crystal & symmetry & system & method & result & experiment \\
\hline
NbRu$_3$ & P6$_3$/mmc, #194 & constrained to the VRu$_3$ lattice & r2SCAN & lowest optical phonon at the zone centre (negative if imaginary) 49.78 cm⁻¹ & - \\
BaBi$_2$O$_4$ & C2/m, #12 & at 1.5 gigapascals & r2SCAN+D3(BJ) & lowest optical phonon at the zone centre (negative if imaginary) 42.97 cm⁻¹ & - \\
Mn$_3$V$_2$O$_8$ & P$\bar{1}$, #2 & constrained to the Zn$_3$V$_2$O$_8$ lattice & r2SCAN & lowest optical phonon at the zone centre (negative if imaginary) -70.93 cm⁻¹ & - \\
Ga3AlSb4 & Amm2 & - & HSE06 & lowest optical phonon at the zone centre (negative if imaginary) 46.58 cm⁻¹ & - \\
La$_4$Ru$_4$Si$_3$Ge & I4mm, #107 & at 1.5 gigapascals & PBEsol & lowest optical phonon at the zone centre (negative if imaginary) 85.69 cm⁻¹ & - \\
CdAc$_2$O$_4$ & I4/mmm, #139 & - & MACE-MPA-0 (machine-learned potential) & lowest optical phonon at the zone centre (negative if imaginary) -135.6 cm⁻¹ & - \\
AgRhSe2 & R-3m & - & LDA & lowest optical phonon at the zone centre (negative if imaginary) 60.46 cm⁻¹ & - \\
Ni$_2$Ga$_2$Sn & P$\bar{3}$m1, #164 & ε$_{biax}$ = -3% in the (0001) plane & CHGNet 0.3.0 (machine-learned potential) & lowest optical phonon at the zone centre (negative if imaginary) 61.00 cm⁻¹ & - \\
GeSi3 & I-42d & +3% uniaxial strain along [100], other dimensions held & MACE-MPA-0 (machine-learned potential) & lowest optical phonon at the zone centre (negative if imaginary) 124.8 cm⁻¹ & - \\
IF3 & Cmc21 & at 4 GPa & HSE06+D3(BJ) & lowest optical phonon at the zone centre (negative if imaginary) 46.50 cm⁻¹ & - \\
wolframite InTaO$_4$ & P2/c, #13 & ε$_{biax}$ = +1% in the (001) plane & PBEsol & lowest optical phonon at the zone centre (negative if imaginary) 103.5 cm⁻¹ & - \\
Sc4In2YN7 & R3m & - & PET-MAD-S 1.6+D3(BJ) (machine-learned potential) & lowest optical phonon at the zone centre (negative if imaginary) 71.44 cm⁻¹; mean lattice thermal conductivity at 300 K 11.18 W/(m K); lattice thermal conductivity across the c axis at 300 K 12.67 W/(m K); lattice thermal conductivity along the c axis at 300 K 8.191 W/(m K); mean lattice thermal conductivity at 300 K with a single isotope of each element 11.19 W/(m K) & - \\
LaY3 & P-6m2 & - & HSE06 & lowest optical phonon at the zone centre (negative if imaginary) 53.05 cm⁻¹ & - \\
vacancy-ordered double perovskite Cs$_2$TeI$_6$ & - & - & PBEsol & lowest optical phonon at the zone centre (negative if imaginary) 11.98 cm⁻¹; mean electronic relative permittivity 5.941; long-wavelength refractive index (mean over directions) 2.438; birefringence (extraordinary less ordinary index) 0.000 & - \\
α-GeTe & - & +3% axial strain in the [11$\bar{2}$0] direction & PBEsol & lowest optical phonon at the zone centre (negative if imaginary) 43.10 cm⁻¹; mean lattice thermal conductivity at 300 K 3.176 W/(m K); lattice thermal conductivity across the c axis at 300 K 3.446 W/(m K); lattice thermal conductivity along the c axis at 300 K 2.635 W/(m K); mean lattice thermal conductivity at 300 K with a single isotope of each element 3.235 W/(m K) & unstrained GeTe (R3m): thermal conductivity 1.75 W/(m K) (polycrystal, 295 K, less the electrons' part, laser flash), thermal conductivity 4.4 W/(m K), thermal conductivity 7 W/(m K) (300 K) \\
H3F2 & P1 & at 6 GPa & PET-OMAD-S+D3(BJ) (machine-learned potential) & lowest optical phonon at the zone centre (negative if imaginary) 86.31 cm⁻¹ & - \\